## GeSeTe in Immm, under an applied pressure of 4.5 GPa
LDA results
electronic DOS in a window of about ±0.2 eV centered on the Fermi energy: 0.368 states/eV per atom

## 1T-silicon ditelluride in P-3m1
rVV10 results
average volume per atom: 28.7 Å³ per atom

## beta-MoNi<sub>4</sub>
HISS+SOC results
average volume per atom: 11.1 Å³ per atom
observed: volume 11.66 Å³/atom (diffraction)

## Sr<sub>4</sub>Ti<sub>4</sub>O<sub>11</sub> in Amm2
TPSS results
remark: doubtful: it includes the strain energy of another functional's geometry
formation energy per atom: -3.09 eV/atom

## Cs<sub>2</sub>AuBi in Cmcm, +3% (001) biaxial strain, out-of-plane dimension fixed
TASK results
calculated minimum direct band gap: 2.089 eV

## Ti<sub>5</sub>Mo<sub>3</sub> in P4/mmm, ε = -2.25% along [001], all other strain components zero
r²SCAN results
average nearest-neighbor distance: 2.672 Å
shortest Ti–neighbor distance in the first coordination shell: 2.636 Å
distance from Ti to its farthest first-shell neighbor: 3.222 Å

## Zr<sub>2</sub>GeSb<sub>3</sub> in P-4m2
PBEsol results
remark: without LO-TO splitting
highest Γ-point phonon frequency: 215 1/cm

## Nb<sub>2</sub>O<sub>5</sub> (diniobium pentoxide) in P-1, under an applied pressure of 4 GPa
r2SCAN+rVV10 results
direction-averaged hole mass m<sub>h</sub> (harmonic mean): 2.085 m_e

## rock-salt ZnO in Fm-3m, +1.5% uniaxial strain along [001]
sX-LDA results
calculated electronic band gap: 2.93 eV
observed: unstrained ZnO (P63mc): band gap 3.2 eV (300 K)

## WRu in Pmma
PBEsol results
electronic DOS in a window of about ±0.2 eV centered on the Fermi energy: 1.037 states/eV per atom
mean carrier speed at the Fermi energy: 3.849 10⁵ m/s
Hill-averaged shear modulus G<sub>H</sub>: 102.4 GPa
VRH Young's modulus: 278.2 GPa
ν<sub>VRH</sub>: 0.358
longitudinal sound speed in the polycrystalline material: 5.334 km s⁻¹

## CrCo2 in Cm, at 12 GPa
MEAM (force field) results
average volume per atom: 10.6 Å³ per atom

## ordered Cd<sub>0.8</sub>Zn<sub>0.2</sub>Se<sub>0.2</sub>Te<sub>0.8</sub> in R3m
SevenNet-l3i5 (machine-learned potential) results
formation energy per atom: -0.49 eV/atom